Simulation summary

Calculations on GeO2 (Pccn) (+4.5% biaxial strain in the (001) plane, other dimensions held) with DFT-PBEsol yield a calculated band gap of 2.28 eV. When unstrained GeO2 (rutile, P42/mnm) is measured, the band gap is 4.6 eV (single crystal, spectroscopic ellipsometry). With DFT-PBE, we obtain for Zr$_{3}$Si$_{3}$N$_{8}$ (R3) (remark: doubtful: it includes the strain energy of another functional's geometry) a formation energy from the elements of -1.25 eV atom⁻¹. With PET-OMat-S (machine-learned potential), we obtain for ordered CdScIn$_{0.5}$Ga$_{0.5}$O$_{4}$ (C2/m) (-2% equibiaxial strain in (010)) a V/N of 13.0 Å^3/atom. With DFT-r2SCAN, we obtain for Cu1 Mg1 O2 (P2$_{1}$/m, #11) a shortest interatomic distance involving Cu of 1.954 Å.